Computed values

Task: estimate the r²SCAN result for monoclinic Pt₂BiKO₆ (C2/m).
Answer: cell volume per atom 17.5 A^3/atom

Task: estimate the GGA-PBEsol result for orthorhombic SnPd₂Th₂ (Cmmm).
Answer: cell volume per atom 23.3 A^3/atom

Task: estimate the r²SCAN result for pyrite-type CuS₂.
Answer: cell volume per atom 16.1 A^3/atom
Experimentally, it has a volume of 16.17 Å³/atom (diffraction).

Q: What does GGA-PBE give for hexagonal Hg₅IrU₃ (P6̄2m)?
A: The cell volume per atom is 22.6 A^3/atom.

Task: estimate the r2SCAN+rVV10 result for CsCrCl3 (C2/c).
Answer: cell volume per atom 27.1 A^3/atom
Experimentally, CsCrCl3 (P63mc) has a volume of 28.38 Å³/atom (diffraction).

Q: What does r²SCAN give for tetragonal Mn₂Li₂OS₂ (I4/mmm)?
A: The cell volume per atom is 15.1 A^3/atom.

Q: What does r²SCAN give for hexagonal In₂Ni₃La (P6/mmm)?
A: The cell volume per atom is 18.0 A^3/atom.

Task: estimate the r²SCAN result for tetragonal ThGd₂O₂S₃ (I4mm).
Answer: cell volume per atom 20.1 A^3/atom

Task: estimate the r2SCAN+U result for monoclinic MoKF₄ (P2₁/c).
Answer: cell volume per atom 16.3 A^3/atom

Q: What does GGA-PBE give for hexagonal K₃CsSe (P6₃/mmc)?
A: The cell volume per atom is 71.2 A^3/atom.

Q: What does GGA-PBE give for orthorhombic MnV₂BC₂ (Cmcm)?
A: The cell volume per atom is 8.7 A^3/atom.

Q: What does r2SCAN+rVV10 give for HoScO2Cl2 (P21/m)?
A: The cell volume per atom is 16.2 A^3/atom.

Task: estimate the r²SCAN result for tetragonal BaNa₂GeO₄ (I4̄2m).
Answer: cell volume per atom 14.8 A^3/atom

Task: estimate the r2SCAN+rVV10 result for tetragonal Fe₂As (P4/nmm).
Answer: cell volume per atom 13.8 A^3/atom
When it is measured, the volume is 13.10 Å³/atom (diffraction).

Q: What does r²SCAN give for tetragonal BiTiLu (I4/mmm)?
A: The cell volume per atom is 24.2 A^3/atom.

Task: estimate the r2SCAN+U result for hexagonal V₂Sr₅P₂O₆ (P6₃/mmc).
Answer: cell volume per atom 21.1 A^3/atom

Task: estimate the r²SCAN result for Na3GdO3 (I4132).
Answer: cell volume per atom 16.0 A^3/atom

Q: What does GGA-PBE give for Zr2NCl2 (P-3m1)?
A: The cell volume per atom is 20.2 A^3/atom.

Task: estimate the r²SCAN result for RbCa2Tl (Fm-3m).
Answer: cell volume per atom 34.4 A^3/atom

Task: estimate the r2SCAN+rVV10 result for KCu2VSe4 (Ama2).
Answer: cell volume per atom 23.9 A^3/atom
As measured, it has a volume of 24.37 Å³/atom (293 K, diffraction).

Q: What does GGA-PBE give for tetragonal CuCsO₂ (I4₁/amd)?
A: The cell volume per atom is 23.1 A^3/atom.
As measured, CuCsO2 (Cmcm) has a volume of 21.59 Å³/atom (diffraction).

Task: estimate the r2SCAN+U result for FeSc3O6 (R32).
Answer: cell volume per atom 11.3 A^3/atom

Task: estimate the r2SCAN+U result for LiGaCr4O8 (F-43m).
Answer: cell volume per atom 10.1 A^3/atom

Q: What does r2SCAN+rVV10 give for ThTe2I2 (C2/m)?
A: The cell volume per atom is 40.3 A^3/atom.
In experiments on ThTe2I2 (C2/m), the volume is 39.44 Å³/atom (diffraction).

Task: estimate the GGA-PBE result for Sr3Sc4O9 (R3).
Answer: cell volume per atom 14.0 A^3/atom

Q: What does r2SCAN+D4 give for monoclinic C₃H₂N₂Cl₁₂ (C2)?
A: The cell volume per atom is 22.3 A^3/atom.

Q: What does r2SCAN+rVV10 give for rhombohedral NaGeCl₃ (R3c)?
A: The cell volume per atom is 27.9 A^3/atom.

Q: What does r2SCAN+rVV10 give for cubic MgBa₂F₆ (Fm3̄m)?
A: The cell volume per atom is 14.5 A^3/atom.

Task: estimate the r2SCAN+rVV10 result for monoclinic Ga₂BaGe₂O₈ (C2/c).
Answer: cell volume per atom 15.6 A^3/atom
Measurements on Ga2BaGe2O8 (C2/c) find a volume of 15.65 Å³/atom (diffraction).

Task: estimate the r2SCAN+rVV10 result for orthorhombic BiInCsSb (Cmme).
Answer: cell volume per atom 42.4 A^3/atom

Task: estimate the r²SCAN result for cubic SnHfOs₂ (Fm3̄m).
Answer: cell volume per atom 16.7 A^3/atom

Q: What does GGA-PBE give for trigonal VMnLiF₆ (P312)?
A: The cell volume per atom is 11.6 A^3/atom.
When VMnLiF6 (P42nm) is measured, the volume is 11.72 Å³/atom (293 K, diffraction).